formula; space group; system; theory; remark; result; expt.
SnO; -; sheet, +3% uniaxial strain along a shortest lattice vector, other dimensions held; PET-OMat-S (machine-learned potential); -; "strain energy per atom 3.716 meV/atom; uniaxial membrane stress (negative in compression) 1.067 N/m"; -
HfPtS4; -; nanosheet, biaxial strain ε∥ = +1%; PBE; -; ionization potential 6.05 eV; -
trigonal SiGe; No. 156; under 2 GPa; HSE06; -; calculated band gap 1.06 eV; Si0.5Ge0.5 (alloy, amorphous): optical gap = 1.45 eV (film, hydrogenated a-Si,Ge:H, about 50 at.% Ge, glow discharge, Tauc plot)
rock-salt zinc(II) oxide; -; -; SevenNet-l3i5+D3(BJ) (machine-learned potential); -; E_f -1.35 eV atom⁻¹; ZnO (hexagonal, P63mc): formation enthalpy = -1.8 eV/atom (293 K)
NaCuH2O2; C2; -; r2SCAN; -; electron effective mass 1.05 m_e; -
rhombohedral Ca3WO6 (tricalcium tungstate); No. 148; -; WC; doubtful: it includes the strain energy of another functional's geometry; E_f -2.90 eV atom⁻¹; Ca3WO6 (P21/c): formation enthalpy = -2930.5 kJ/mol, or -3.0372 eV/atom (298 K)
monoclinic GeSiN2O; No. 8; -3% axial strain along [100] at fixed cross-section; HSE06@PBE; -; calculated band gap 5.07 eV; -
titania-II; -; [010] axis strained uniaxially by +1%; vdW-DF-cx; -; electron effective mass 1.95 m_e; unstrained TiO2 (anatase, I41/amd): electron mass = 1 m_e (single crystal)
tetragonal SiSn; No. 119; under 4 GPa; LDA; -; mean atomic volume 20.0 Å3/atom; -
trigonal MgZnO2; No. 156; -; PBEsol; without LO-TO splitting; ω_max(Γ) 642 cm^-1; -
trigonal WMo2CrN4; No. 156; -1.5% biaxial (0001) strain at constant perpendicular cell length; WC; doubtful; density of states N(E) averaged over approximately EF ± 0.2 eV 0.452 states/eV per atom; -
WTaIrPt; Pmm2; at 12 GPa; PBE; -; calculated band gap 0.00 eV; -
monoclinic SnGe3Se3Te; No. 6; +3.6% shear deformation between [100] and [010]; rev-vdW-DF2; -; calculated minimum direct energy gap 0.496 eV; -
tetragonal CaSrSn2O6; No. 123; under 3 GPa; PBEsol; -; electron effective mass 0.22 m_e; -
tetragonal Cu2GaAlTe4; No. 82; -; PET-OMat-S (machine-learned potential); -; "polycrystalline shear modulus in the Voigt-Reuss-Hill approximation 22.67 GPa; modulus of elasticity (Hill average) 58.86 GPa; elastic stiffness constant C11 67.63 GPa; elastic stiffness constant C12 39.18 GPa; elastic stiffness constant C13 39.29 GPa; elastic stiffness constant C33 67.52 GPa"; -
Si2N2O; Cmc21; -2.4% biaxial strain in the (010) plane; PBEsol; -; "distance from oxygen to the furthest atom in its first coordination sphere 1.625 angstrom; out-of-plane strain normal to (010) 1.024 %"; -
orthorhombic Ti3MoCo2; No. 42; [100] axis strained uniaxially by +1%; PBE; -; mean atomic volume 14.4 Å3/atom; -
hexagonal VCrRh2B2; No. 189; -; PBE; -; maximum atom-resolved spin moment 0.000 μ_B; -
BiSbSeTe2; -; sheet; LDA; -; lowest ω_opt(Γ) (< 0 if imaginary) 45.74 cm^-1; -
bct elemental tin; No. 139; ε_biax = -1.2% in the (110) plane; PET-OMat-S (machine-learned potential); -; mean atomic volume 27.6 Å3/atom; unstrained Sn (I4/mmm): volume = 29.51 Å³/atom (diffraction)
monoclinic K2TaNbO6; No. 6; -; r2SCAN; -; electron effective mass 0.50 m_e; -
rock-salt indium(III) nitride; No. 225; -; PBE; -; mean atomic volume 13.1 Å3/atom; InN (P63mc): volume = 15.39 Å³/atom (diffraction)
rhombohedral CuFeC2O6; No. 148; ε_biax = -1.5% in the (0001) plane; r2SCAN; -; maximum atom-resolved spin moment 1.413 μ_B; -
orthorhombic Ga2Al2P3As; No. 38; [010] axis strained uniaxially by -2.4%; PBE; doubtful; static dielectric constant ε0 12.0; -